| compound | symmetry | case | theory | V/N [Å3/atom] | expt. |
|---|---|---|---|---|---|
| LiNbO3-type magnesium titanate | R3c, #161 | -1% uniaxial strain along [11-20] | PBEsol | 10.1 | unstrained MgTiO3 (R-3): volume = 10.25 Å³/atom (diffraction) |